DFT results

1. HfTiN (Cmmm): DFT (PBEsol) unit-cell edge length a 6.948 Å, cell parameter along the b axis 7.491 Å, lattice constant c 3.122 Å, mass density 9.824 g/cm³, mean NN distance 2.119 Å, shortest N–neighbor distance in the first coordination shell 2.084 Å
2. SbB$_3$N$_4$ (Pmm2), at 1.5 GPa: rev-vdW-DF2 unit-cell edge length a 2.621 Å, cell parameter along the b axis 5.539 Å, lattice constant c 10.99 Å, mass density 4.374 g/cm³, mean NN distance 1.528 Å, average of the 3 shortest interatomic distances from the Sb site 2.327 Å
3. Nd$_2$SbO$_2$ (I4/mmm), -1% biaxial strain in the (110) plane: DFT (PBE) unit-cell edge length a 3.955 Å, lattice constant c 13.57 Å, mass density 6.918 g/cm³, mean NN distance 2.552 Å, shortest Nd–neighbor distance in the first coordination shell 2.303 Å, maximum distance from Nd to its first-shell neighbors 2.303 Å [experiment: unstrained Nd2SbO2 (I4/mmm): a = 3.965 Å (single crystal, 293 K, single-crystal X-ray diffraction)]
4. Ba$_4$HfO$_6$ (R$\bar{3}$c): DFT (PBEsol) unit-cell edge length a 10.32 Å, lattice constant c 12.85 Å, mass density 6.924 g/cm³, mean NN distance 2.348 Å, shortest Hf–neighbor distance in the first coordination shell 2.116 Å, maximum distance from Hf to its first-shell neighbors 2.116 Å
5. Hf2CN (R-3m), -0.5% uniaxial strain along [100]: DFT (PBE) unit-cell edge length a 3.237 Å, lattice constant c 15.94 Å, mass density 13.15 g/cm³, mean NN distance 2.285 Å, shortest Hf–neighbor distance in the first coordination shell 2.279 Å, maximum distance from Hf to its first-shell neighbors 2.310 Å
6. YLuTa$_2$O$_8$ (P2): DFT (PBE) unit-cell edge length a 5.100 Å, cell parameter along the b axis 5.580 Å, lattice constant c 5.283 Å, mass density 8.366 g/cm³, mean NN distance 1.986 Å, conventional unit-cell parameter β 95.66 °
7. Ge$_2$Sb$_2$Te$_5$ (Cm), -3% uniaxial strain along [001]: r2SCAN meta-GGA unit-cell edge length a 13.37 Å, cell parameter along the b axis 6.085 Å, lattice constant c 9.289 Å, mass density 6.053 g/cm³, mean NN distance 2.801 Å, shortest Te–neighbor distance in the first coordination shell 2.722 Å [experiment: unstrained Ge2Sb2Te5 (trigonal, P-3m1): density 6.35 g/cm³ (single crystal, X-ray density)]
8. La$_4$Ti$_3$O$_{12}$ (R$\bar{3}$), -0.75% biaxial strain in the (0001) plane: DFT (PBEsol) unit-cell edge length a 5.490 Å, lattice constant c 26.10 Å, mass density 6.515 g/cm³, mean NN distance 2.009 Å, shortest O–neighbor distance in the first coordination shell 1.860 Å, maximum distance from O to its first-shell neighbors 2.072 Å [experiment: unstrained La4Ti3O12 (12R, R-3): a = 5.551, c = 26.178 Å]
9. B3 AlSb, +1.5% biaxial strain in the (111) plane: DFT (PBEsol) unit-cell edge length a 6.213 Å, mass density 4.120 g/cm³, mean NN distance 2.674 Å, shortest Sb–neighbor distance in the first coordination shell 2.674 Å, maximum distance from Sb to its first-shell neighbors 2.696 Å, lattice strain Δd/d$_0$ of the (111) planes -0.834 % [experiment: unstrained AlSb (cubic, F-43m): a = 6.14 Å; unstrained AlSb (zinc blende, F-43m): density 4.24 g/cm³]
10. Mo3TlTe3 (P63/m): DFT (PBEsol) unit-cell edge length a 9.423 Å, lattice constant c 4.562 Å, mass density 8.285 g/cm³, mean NN distance 2.835 Å, shortest Te–neighbor distance in the first coordination shell 2.803 Å, maximum distance from Te to its first-shell neighbors 2.854 Å [experiment: a = 9.428, c = 4.583 Å (Tl2Mo6Se6 type, single crystal, X-ray diffraction)]
11. InAlSb2 (Cm), -1.5% biaxial strain in the (010) plane: DFT (PBEsol) unit-cell edge length a 16.38 Å, cell parameter along the b axis 4.525 Å, lattice constant c 10.51 Å, mass density 5.123 g/cm³, mean NN distance 2.686 Å, shortest Al–neighbor distance in the first coordination shell 2.627 Å
12. SnWO$_5$ (Pmn2$_1$), -3% biaxial strain in the (010) plane: r2SCAN meta-GGA unit-cell edge length a 3.688 Å, cell parameter along the b axis 3.918 Å, lattice constant c 12.98 Å, mass density 6.777 g/cm³, mean NN distance 1.866 Å, shortest Sn–neighbor distance in the first coordination shell 1.949 Å